Simulation summary

Formula & Symmetry & System & Theory & Remark & Calculated band gap E_g [eV] & observed \\
\hline
B2 thallium chloride & - & - & HSE06 & - & 2.7 & band gap = 3.2 eV (single crystal, luminescence excitation spectra) \\
orthorhombic LiGdO2 & Pnma & - & r²SCAN & - & 4.7 & - \\
orthorhombic EuGa2Te4 & Cccm & - & HSE06 & - & 0.8 & EuGa2Te4 (Imma): band gap = 1.1 eV (powder, 295 K, diffuse reflectance) \\
K2NaOsO6 & Fmm2 & - & HSE06 & - & 2.7 & - \\
rhombohedral SmAgS2 & R-3m & - & vdW-DF-cx & 4f levels left out & 1.9 & - \\
tetragonal Rb2La2Ti3O10 & I4/mmm & - & HSE06 & - & 3.5 & - \\
cubic thallium tantalum selenide (Tl3TaSe4) & P-43m & - & HSE06 & - & 3.9 & - \\
cubic LiEuF3 & Pm-3m & - & r²SCAN+rVV10 & - & 1.0 & - \\
triclinic NaBi(IO3)4 & P1 & - & PBE & - & 3.0 & - \\
monoclinic Na5InS4 & P2_1/m & - & HSE06 & - & 3.1 & - \\
trigonal ferric arsenate (FeAsO4) & P3_121 & - & PBE & - & 1.6 & - \\
antiperovskite Mn3GaC & Pm-3m & no spin & r²SCAN & - & 0.0 & - \\
Ag3TaS4 & P-43m & - & DD-r²SCANH with spin-orbit coupling & - & 3.4 & - \\
hexagonal TlLaSe2 & P6_3/mmc & - & HSEsol & - & 1.8 & - \\
tetragonal K2LiLuP2 & P-4m2 & - & r²SCANh & - & 2.7 & - \\
monoclinic Li2MnO3 & - & - & HSE06 & - & 4.2 & band gap = 2.17 eV (powder, diffuse reflectance) \\
monoclinic KPbO(BO3) & P2_1/m & - & DD-r²SCANH with spin-orbit coupling & - & 3.7 & - \\
rhombohedral Li3Zr3N5 & R3m & - & r²SCAN & - & 0.4 & - \\
CsTlO2 & R-3m & start: r²SCAN & GW (G0W0@r²SCAN) & - & 2.2 & - \\
monoclinic (HNO3)2(Cl2) & P2_1/c & - & r²SCAN+D4 & - & 2.5 & - \\
triclinic NaVWO6 & P-1 & - & HSE06 & - & 4.4 & - \\
orthorhombic ZnBe4O5 & Cmc2_1 & - & HSE06 & - & 6.6 & - \\
triclinic MnFe2TeSe3 & P1 & - & r²SCAN & - & 0.5 & - \\
cubic VCo2Zn & Fm-3m & - & PBE & - & 0.0 & - \\
rhombohedral Ba2CdWO6 & R-3 & - & PBE0 & - & 5.4 & - \\
YPd & Cmcm & - & r²SCAN & - & 0.0 & - \\
tetragonal Ta4Re2AlGe & P4/mmm & spin-paired calculation & r²SCAN & - & 0.0 & - \\
Sr3Ir4Zn8 & I4/mmm & - & PBE & - & 0.0 & - \\
NaCuO2 & C2/m & - & HSE06 & - & 2.5 & - \\
monoclinic Li2AlRhS4 & P2_1/m & - & HSE06 & - & 1.1 & - \\
cubic Rb3I & Pm-3m & - & rev-vdW-DF2 & - & 0.0 & - \\
orthorhombic Ta3O7F & Cmm2 & - & DD-r²SCANH with spin-orbit coupling & - & 4.1 & - \\